First-principles data

crystal & symmetry & experiment & functional & remark & top optical phonon [cm-1] \\
\hline
Sn4GePb3 & P3m1 & - & MACE-MPA-0 (machine-learned potential) & without LO-TO splitting & 172 \\
Ga$_4$Al$_3$N$_7$ & R3m & - & PET-OMAD-S (machine-learned potential) & without LO-TO splitting & 755 \\
Mn$_8$Sn & I4/mmm & - & PET-OMat-S (machine-learned potential) & without LO-TO splitting & 313 \\
MnFe$_3$B$_4$ & Pmm2 & - & PET-OMat-S (machine-learned potential) & without LO-TO splitting & 742 \\
Ag$_2$TiCl$_6$ & R-3 & - & rev-vdW-DF2 & without LO-TO splitting & 313 \\
Sc$_5$SeO$_4$ & R-3m & - & GGA-PBEsol & without LO-TO splitting & 438 \\
Ta$_4$FeZn & P4/mmm & - & MACE-MPA-0 (machine-learned potential) & without LO-TO splitting & 169 \\
TiTaGe & I4/mmm & - & SevenNet-0 (machine-learned potential) & without LO-TO splitting & 262 \\
Cu$_2$CdSe$_4$ & I4$_1$/a & - & SevenNet-l3i5 (machine-learned potential) & doubtful: it relaxed to a cell whose proportions differ from the given one's by over 8%; without LO-TO splitting & 268 \\
LaGaB$_2$O$_6$ & R-3 & - & GGA-PBEsol & without LO-TO splitting & 1219 \\
Ca$_2$CdTe$_3$ & Immm & - & LDA & without LO-TO splitting & 197 \\
Sc$_4$RuAg$_3$ & P4/mmm & - & PET-OMat-S (machine-learned potential) & without LO-TO splitting & 287 \\
WCo$_4$Al & F-43m & - & r²SCAN & doubtful; without LO-TO splitting & 406 \\
MgRh$_2$CoC & P4/mmm & - & GGA-PBEsol & without LO-TO splitting & 567 \\
Hf2GeAs3 & P-4m2 & - & GGA-PBEsol & without LO-TO splitting & 214 \\
PdNiInSn & P4mm & - & SevenNet-0 (machine-learned potential) & without LO-TO splitting & 192 \\
Sr$_4$CdS$_5$ & I4/m & - & PET-MAD-S 1.6 (machine-learned potential) & without LO-TO splitting & 254 \\
C$_{20}$H$_{10}$N$_2$ & P-1 & - & rVV10 & without LO-TO splitting & 3134 \\
Pb$_5$Sn$_3$ & P4/mmm & - & GGA-PBEsol & without LO-TO splitting & 94 \\
AuSnP & C2 & - & SevenNet-0 (machine-learned potential) & doubtful: it relaxed to a cell whose proportions differ from the given one's by over 8%; without LO-TO splitting & 393 \\
Cd$_3$Zn$_4$Te$_7$ & Cm & - & SevenNet-l3i5 (machine-learned potential) & without LO-TO splitting & 175 \\
CoCu & P-3m1 & - & PET-OMat-S (machine-learned potential) & without LO-TO splitting & 267 \\
Mg$_2$ZnSe$_2$Te & I-4m2 & - & SevenNet-0 (machine-learned potential) & without LO-TO splitting & 285 \\
Fe$_2$CrCSn & P4/mmm & - & GGA-PBEsol & without LO-TO splitting & 651 \\
TiW2NbCo8 & P3m1 & - & MACE-MPA-0 (machine-learned potential) & without LO-TO splitting & 332 \\
silica & P2$_1$/c & SiO2 (rutile (stishovite), P42/mnm): highest zone-centre phonon 967 cm⁻¹ (Raman scattering) & GGA-PBEsol & without LO-TO splitting & 1235 \\
MnNiGa$_2$ & P4/mmm & - & GGA-PBEsol & without LO-TO splitting & 263 \\
ordered RhI$_{2.5}$Br$_{0.5}$ & Cm & - & rev-vdW-DF2 & without LO-TO splitting & 215 \\
MnFeHfSi$_2$ & I-4m2 & - & PET-OMat-S (machine-learned potential) & without LO-TO splitting & 494 \\
In$_2$Ga$_2$Al$_3$As$_7$ & R3m & - & PET-MAD-S 1.6 (machine-learned potential) & without LO-TO splitting & 379 \\
HgCd$_3$S$_3$Te & R3m & - & PET-MAD-S 1.6 (machine-learned potential) & without LO-TO splitting & 288 \\
Sr$_3$PbO$_4$ & Pm-3m & - & MACE-MPA-0 (machine-learned potential) & without LO-TO splitting & 260 \\